* Ce1 Sb1 Sc1 in I4/mmm, tetragonal, (0 0 1) slab, film thickness 8.1 Å: PBEsol ⟨d_NN⟩ 3.080 Å, extent of the slab's atomic coordinates along the surface normal 5.418 Å, shortest interatomic contact 3.032 Å
* As2 Fe5 Sb2 in Imm2, orthorhombic: PBEsol net magnetization 0.81 μB/atom
* As1 Au1 N2 V4 in P-6m2, hexagonal: PBEsol B_0 222 GPa
* ordered In0.5Ga0.5Se0.25Te0.75 in P3m1, trigonal, Pb-on-In substitution (Pb_{In}) (site 1 of 2), substituted fraction x = 1/8: LDA (remark: doubtful: the moment doesn't fit the electron count, so bands are partly filled on this k-mesh) total spin magnetic moment of the cell 0.571 μB, maximum local spin moment 0.096 μB
* ordered Zr0.5Ti1.5CoNiGe2 in Pm, monoclinic: HISS average volume per atom 13.8 Å³ per atom
* ordered GeS0.5Se0.5 in P3m1, trigonal, neutral Ge vacancy defect (Vac_{Ge}) (site 5 of 6), cell size N_atoms = 48: PBEsol avg. 1NN radial relaxation around the defect (+ outward, − inward) -0.009 Å, maximum atomic displacement in the host lattice 0.353 Å
* Nb4Au in C2/m, (001) surface, 5.4 Å film: r2SCAN+rVV10 vacuum work function 3.83 eV
* Hf1 N1 Ta1 in P4/nmm, tetragonal, (1 0 0) slab, film thickness 4.9 Å: vdW-DF-cx DOS near E_F (about ±0.2 eV) 0.731 states/eV per atom
* scheelite-type barium molybdate in I41/a, tetragonal, Zr-on-Mo substitution (Zr_{Mo}), substituted fraction x = 1/4: HSE06 cell length c 12.70 Å, mean dopant–neighbour distance over the 4 closest atoms 1.992 Å, volumetric strain based on volume per atom 2.697 %
* BaZn2Ga6 in P4/mmm, neutral Zn vacancy, 36-atom cell, from the pure elements: PBEsol ΔE_f 0.77 eV
* H6 Ir1 Li1 Rb2 in P-3m1, trigonal, (11-20) slab, film thickness 11.8 Å: PET-OMat-S+D3(BJ) (machine-learned potential) specific surface energy 0.45 J m⁻²
* Co4 Ir5 in I4/mmm, tetragonal, neutral N in an interstitial position (N_{i}), cell size N_atoms = 27: r²SCAN (remark: not the ground state) DOS near E_F (about ±0.4 eV) 1.078 states/eV per atom, spin polarization near the Fermi level -14.23 %, total spin magnetic moment of the cell 25.91 μB, maximum local spin moment 2.024 μB
* ordered Mg0.25Zn0.75Te in P3m1, trigonal, (11-20) slab, film thickness 10.8 Å: PBEsol calculated energy band gap 2.01 eV [experiment: bulk Mg0.25Zn0.75Te (alloy, F-43m): band gap = 2.4 eV (UV-vis-NIR transmittance)]
* bismuth antimonate in I41/a, tetragonal: HSE06 (remark: doubtful: the cell is unstable against strain in DFT) elastic modulus C11 208.2 GPa, elastic modulus C12 143.2 GPa, elastic modulus C13 79.85 GPa, elastic modulus C33 171.5 GPa, elastic modulus C44 31.01 GPa
* Al5 Co1 Rh4 in P4/mmm, tetragonal, (1 0 1) slab, film thickness 11.6 Å: LDA maximum local spin moment 0.004 μB
* AlPO4 in Cmcm, As substituting for P, 1 in 8: PBEsol substitutional energy 4.05 eV
* strontium stannate in Imma, orthorhombic, Si-on-O substitution (Si_{O}) (3-fold site), substituted fraction x = 1/18: PBEsol calculated largest eigenvalue gap in the neighborhood of the Fermi level 0.825 eV, calculated occupied-unoccupied gap 0.200 eV [experiment: undoped SrSnO3 (orthorhombic perovskite, Pnma): band gap = 4.27 eV (indirect)]
* Al3 As6 Ga4 Sb1 in R3m, rhombohedral, Ge-on-Ga substitution (Ge_{Ga}) (site 1 of 4), substituted fraction x = 1/12: PBEsol (remark: doubtful: it relaxed to a cell whose proportions differ from the given one's by over 8%) calculated occupied-unoccupied gap 0.000 eV
* vacancy-ordered double perovskite rubidium hexabromopalladate in Fm-3m, cubic, (1 1 0) slab, film thickness 3.6 Å: HISS calculated E_g (direct) 2.668 eV
* O1 Ti2 Zn1 in P21/m, monoclinic, neutral N in an interstitial position (N_{i}), cell size N_atoms = 32: SOGGA DOS near E_F (about ±0.4 eV) 0.658 states/eV per atom
* rubidium calcium chloride in P4/mbm, tetragonal, (1 0 1) slab, film thickness 4.4 Å: TASK E_vac − E_VBM 7.35 eV
* ordered Ga0.5Al0.5Se0.5S0.5 in P-3m1, trigonal, neutral Ga vacancy defect (Vac_{Ga}), cell size N_atoms = 32: r2SCAN+D3(BJ) avg. 1NN radial relaxation around the defect (+ outward, − inward) -0.692 Å, maximum atomic displacement in the host lattice 2.453 Å
* Cu2 Ni1 Si1 in I-4m2, tetragonal, (1 0 0) slab, film thickness 7.2 Å: HSE06 vacuum work function 4.74 eV
* Ga1 Hf1 Pd1 Ru1 in I-4m2, tetragonal, (1 0 0) slab, film thickness 10.5 Å: optB88-vdW vacuum work function 4.45 eV
* Al1 Ge2 La1 in Cmcm, orthorhombic, (0 0 1) slab, film thickness 9.4 Å: BEEF-vdW (remark: doubtful) DOS near E_F (about ±0.2 eV) 0.320 states/eV per atom
* La2 O6 Pd1 Zn1 in R-3, rhombohedral, neutral La vacancy defect (Vac_{La}), cell size N_atoms = 30: PBEsol (remark: doubtful) calculated largest eigenvalue gap in the neighborhood of the Fermi level 1.119 eV
* ordered Ba0.75Sr0.25 in P-6m2, hexagonal, (11-20) slab, film thickness 4.3 Å: HSE06 vacuum work function 2.35 eV
* Si1 Ti5 in R32, rhombohedral, (10-10) slab, film thickness 4.3 Å: BEEF-vdW vacuum work function 3.96 eV
* La1 P1 Sc1 in I4/mmm, tetragonal, (1 0 0) slab, film thickness 8.3 Å: r²SCAN DOS near E_F (about ±0.2 eV) 1.153 states/eV per atom
* As1 Ga7 P6 in R3m, rhombohedral, Zn-on-Ga substitution (Zn_{Ga}) (site 6 of 7), substituted fraction x = 1/21: r²SCAN a-axis length 3.874 Å, cell length c 66.41 Å, mean dopant–neighbour distance over the 4 closest atoms 2.372 Å, volumetric strain based on volume per atom -0.192 %
* RhCo2Al4 in R-3m: PET-OMat-S (machine-learned potential) B_0 143 GPa
* double perovskite CaHe2ZrF6, (1 1 0) slab, film thickness 12.1 Å: HSE06 ⟨d_NN⟩ 2.227 Å, extent of the slab's atomic coordinates along the surface normal 12.07 Å, shortest interatomic contact 1.907 Å